Q: What does DFT (LDA) give for a (100) surface slab of ordered TiSi0.5Ge0.5 (approximately 7 Å thick, indexed in the ordered unit cell, with V on the outermost Ti sites)?
A: The work function is 4.6 eV.

Q: What does DFT-r2SCAN give for NiFe (11-20) in P-6m2 (4.9 Å slab) (remark: doubtful: it includes the strain energy of another functional's geometry)?
A: The surface energy is 2.2 J/m2.

Task: estimate the DFT-PBE result for HfTiSi2C4 in P3m1.
Answer: lattice constant a 3.251 Å, lattice constant c 10.95 Å, density 5.477 g/cm³, mean distance to the nearest neighbour 1.959 Å and shortest distance between two atoms 1.902 Å

Task: estimate the LDA (VWN) result for a 2D sheet of antimony telluride (Sb2Te3) in R-3m (layer count 1).
Answer: hole mass (harmonic mean over directions) 0.219 m_e

Task: estimate the DFT-PBE result for WMoGe2Si2 (010) in Amm2 (7.0 Å slab).
Answer: work function 4.3 eV

Q: What does DFT-PBEsol give for PdTa2S4Se2 in Cm?
A: The density of states within about 0.4 eV of the Fermi level is 0.182 states/eV per atom.

Task: estimate the AM05 result for a 2D sheet of diindium pentatelluride (In2Te5).
Answer: electron affinity 3.7 eV

Q: What does DFT-PBEsol give for pyrite-type ruthenium dioxide?
A: The volume is 9 Å³/atom.
Experimentally, RuO2 (P42/mnm) has a volume of 10.45 Å³/atom (diffraction).

Q: What does DFT-PBE give for Si2CGe in Pmn21?
A: The bulk modulus is 110 GPa.

Task: estimate the DFT-PBEsol result for wurtzite cadmium telluride in P63mc.
Answer: lattice constant a 4.592 Å, lattice constant c 7.530 Å, density 5.797 g/cm³, mean distance to the nearest neighbour 2.815 Å and shortest distance between two atoms 2.815 Å
Experiment gives CdTe (P63mc) a = 4.6, c = 7.5 Å (wurtzite) and a density of 5.9 g/cm³ (wurtzite, 300 K).

Task: estimate the optB88-vdW result for a neutral missing S atom (v_S) (site 1 of 4) in HfSSe in P3m1 (pure-element reservoirs, 36-atom supercell) (remark: doubtful: it includes the strain energy of another functional's geometry).
Answer: formation energy 4.4 eV

Task: estimate the RPBE+D3 result for In6AsP2Sb3 in P31m.
Answer: energy of mixing from In2PSb and In2AsSb in the P3m1 structure -1.176 meV/atom

Task: estimate the DFT (LDA) result for zinc-blende cadmium selenide (110) in F-43m (8.8 Å slab).
Answer: ionization energy 5.9 eV
As measured, CdSe (wurtzite, P63mc) has an ionisation energy of 6.62 eV ((110) face, photothreshold).

Task: estimate the SevenNet-l3i5+D3(BJ) (machine-learned potential) result for polar orthorhombic zirconia.
Answer: volume 12 Å³/atom
In the lab, ZrO2 (Pca21) shows a volume of 11.28 Å³/atom (diffraction).

Q: What does PBE+D3(BJ) give for a neutral S-on-Se antisite defect (S_Se) in SnSSe in P63mc (+1.6% biaxial strain in the (0001) plane of the ordered structure, 24-atom supercell)?
A: The calculated widest gap near the Fermi level is 0.472 eV and the calculated gap between filled and empty levels is 0.472 eV.
In the lab, SnSSe (alloy, P-3m1) shows a band gap of 1.59 eV (nanostructure, diffuse reflectance).

Q: What does DFT-r2SCAN give for TiPtNiAl3 (010) in Amm2 (5.8 Å slab)?
A: The work function is 4.5 eV.

Task: estimate the PBE+rVV10L result for ordered CuIn0.5Al1.5 in Fmm2.
Answer: density of states within about 0.2 eV of the Fermi level 0.350 states/eV per atom

Q: What does rev-vdW-DF2 give for a sheet of α-SnSe in Pnma (1 layer)?
A: The ionization energy is 4.5 eV.
In experiments on SnSe (orthorhombic (GeS-type, Pnma)), the ionisation energy is 4.92 eV ((100) face, XPS secondary cut-off).

Task: estimate the DFT-PBE result for Zr3NbB8 in P6/mmm.
Answer: density of states within about 0.4 eV of the Fermi level 0.192 states/eV per atom, shear modulus (Hill average) 221.8 GPa, Young's modulus (Hill average) 513.4 GPa, elastic constant C11 561.2 GPa, elastic constant C12 74.90 GPa and elastic constant C13 141.8 GPa

Q: What does DFT-PBEsol give for a neutral Zr-on-Ti antisite defect (Zr_Ti) in ordered Zr0.5Ti0.5O2 in I-4m2 ((001)-oriented, in-plane biaxial strain of -1%, supercell size 30 atoms)?
A: The mean outward shift of the defect site's first shell of neighbours is 0.098 Å and the largest shift of a host atom is 0.130 Å.

Q: What does DFT-PBE give for LaMnSi in P4/nmm?
A: The volume is 21 Å³/atom.

Q: What does r2SCAN+D3(BJ) give for substitutional Bi on the Mo site (Bi_Mo) (site 3 of 3) in WMo3S6Se2 in Cm (1 out of 6)?
A: The calculated gap between filled and empty levels is 0.000 eV.

Q: What does DFT (LDA) give for a neutral missing As atom (v_As) (site 4 of 4) in ordered GaAs0.8Sb0.2 in Cm (pure-element reservoirs, 30-atom supercell) (remark: doubtful: it includes the strain energy of another functional's geometry)?
A: The formation energy is 3.1 eV.

Q: What does DFT-PBEsol give for FeCo (11-20) in P-6m2 (8.5 Å slab) (remark: doubtful)?
A: The density of states within about 0.2 eV of the Fermi level is 2.348 states/eV per atom.